DFT results

[CHGNet 0.3.0 (machine-learned potential)] KNdS2 (R-3m): volume = 28.3 Å³ per atom [experimental value: volume 27.39 Å³/atom (301 K, diffraction)]